Q: What does r2SCANh give for TaCrSr<sub>2</sub>O<sub>6</sub> (space group P4/mcc, No. 124) (remark: not the ground state)?
A: The calculated energy band gap is 2.7 eV.

Q: What does PBEsol give for ZnAgTe<sub>2</sub> (space group I-42d, No. 122)?
A: The calculated energy band gap is 0.0 eV.

Q: What does HSE12 give for ScO<sub>2</sub> (space group C2/m, No. 12) (-1.2% biaxial strain in the (001) plane)?
A: The calculated energy band gap is 5.7 eV.

Task: estimate the HSE06@PBE result for orthorhombic PbCsBr<sub>3</sub> (-0.5% biaxial strain in the (010) plane).
Answer: calculated energy band gap 3.6 eV

Q: What does HSE06 give for InMo<sub>3</sub>O<sub>9</sub> (space group P6mm, No. 183) (+3.6% uniaxial strain along [0001], other dimensions held)?
A: The calculated energy band gap is 0.0 eV.

Q: What does HSE06 give for In<sub>3</sub>Ru<sub>2</sub>Mn (space group P4/mmm, No. 123) (on the lattice of MnCo2In3)?
A: The calculated energy band gap is 0.0 eV.

Q: What does HSE06 give for Zn<sub>4</sub>HgS<sub>4</sub>Te (space group Imm2, No. 44)?
A: The calculated energy band gap is 1.0 eV.

Task: estimate the PBEsol+DMFT result for MnFe3In4 (space group P4/mmm).
Answer: calculated energy band gap 0.0 eV

Q: What does HSE06 give for HgCd<sub>7</sub>S<sub>7</sub>Se (space group R3m, No. 160)?
A: The calculated energy band gap is 1.1 eV.

Q: What does HSE06 give for Al<sub>4</sub>PtCo<sub>3</sub> (space group Pmmm, No. 47)?
A: The calculated energy band gap is 0.0 eV.

Task: estimate the LDA result for AuCr<sub>2</sub>Se<sub>4</sub> (space group Fd-3m, No. 227) (spins up-up-down-down).
Answer: calculated energy band gap 0.0 eV

Task: estimate the HSE06 result for Zr<sub>2</sub>ScAs (space group Cmcm, No. 63).
Answer: calculated energy band gap 0.0 eV

Task: estimate the PBEsol result for PdScLiGe (space group P4<sub>2</sub>22, No. 93).
Answer: calculated energy band gap 0.0 eV

Q: What does DD-r2SCANH give for GaBiTeO<sub>6</sub> (space group P312, No. 149)?
A: The calculated energy band gap is 4.4 eV.
Experiment gives GaBiTeO6 (P312) a band gap of 3.49 eV (298 K, UV-vis diffuse reflectance).

Q: What does r2SCAN give for Zr2Si (space group I4/mcm) (+1.5% uniaxial strain along [001])?
A: The calculated energy band gap is 0.0 eV.
When unstrained Zr2Si (tetragonal, I4/mcm) is measured, the band gap is 0 eV (metallic, no gap).

Task: estimate the HSE06 result for Mn<sub>4</sub>WTi<sub>5</sub> (space group P4/mmm, No. 123) (at 4 GPa).
Answer: calculated energy band gap 0.0 eV

Q: What does HSE06 give for PtN<sub>2</sub> (space group Pa-3, No. 205) (-1.5% biaxial strain in the (111) plane)?
A: The calculated energy band gap is 2.7 eV.

Task: estimate the LDA result for SnZrHf<sub>2</sub>S<sub>8</sub> (space group P1, No. 1) (P1 order).
Answer: calculated energy band gap 0.5 eV

Q: What does HSE12s give for Ga<sub>2</sub>In (space group I4/mmm, No. 139) (+3% biaxial strain in the (001) plane, other dimensions held)?
A: The calculated energy band gap is 0.0 eV.

Q: What does HSE12s give for WMoZrO<sub>8</sub> (space group Cm, No. 8) (at 12 GPa)?
A: The calculated energy band gap is 4.6 eV.

Task: estimate the HSE06 result for Ag<sub>4</sub>TeO<sub>4</sub>S (space group P2<sub>1</sub>3, No. 198) (at 20 GPa).
Answer: calculated energy band gap 2.3 eV

Q: What does HSE06 give for CoCsBr<sub>3</sub> (space group P6<sub>3</sub>/mmc, No. 194)?
A: The calculated energy band gap is 2.7 eV.

Q: What does HISS give for Pt<sub>9</sub>Nb<sub>2</sub>Mg (space group P4/mmm, No. 123)?
A: The calculated energy band gap is 0.0 eV.

Q: What does PBEsol give for Al<sub>2</sub>GaSc<sub>3</sub>N<sub>6</sub> (space group Cm, No. 8) (+0.8% uniaxial strain along [001])?
A: The calculated energy band gap is 2.1 eV.

Q: What does PBE0@PBE give for AlB<sub>5</sub>N<sub>6</sub> (space group P3m1, No. 156) (at 6 GPa)?
A: The calculated energy band gap is 5.2 eV.

Q: What does HSE06 give for Cu<sub>2</sub>C<sub>2</sub>N<sub>2</sub>TeSe (space group P3m1, No. 156)?
A: The calculated energy band gap is 2.3 eV.

Task: estimate the BEEF-vdW result for tetragonal InTe (space group I4/mcm) (-2.4% biaxial strain in the (100) plane).
Answer: calculated energy band gap 0.2 eV
When unstrained InTe (tetragonal TlSe-type, I4/mcm) is measured, the band gap is 0.4 eV (77 K, scanning tunnelling spectroscopy).

Q: What does GW (G₀W₀@r2SCAN) give for C<sub>2</sub>I<sub>4</sub>O<sub>2</sub>Pt<sub>2</sub> (space group C2/c, No. 15) (at 2 GPa)?
A: The calculated energy band gap is 2.9 eV.

Task: estimate the LDA result for Zr<sub>3</sub>HfS<sub>3</sub>Se<sub>5</sub> (space group Cm, No. 8) (+3% shear strain between [010] and [100]).
Answer: calculated energy band gap 0.3 eV

Task: estimate the r2SCAN result for Pd<sub>4</sub>Ca<sub>2</sub>As<sub>3</sub>Sb (space group P-4m2, No. 115) (on the lattice of Ba2Pd4As3Sb).
Answer: calculated energy band gap 0.0 eV

Q: What does HSE06 give for CoRuMo (space group P2<sub>1</sub>/m, No. 11)?
A: The calculated energy band gap is 0.0 eV.

Q: What does GW (G₀W₀@PBE) give for ZnHF (space group Pmn21) (on the lattice of MgHF)?
A: The calculated energy band gap is 3.5 eV.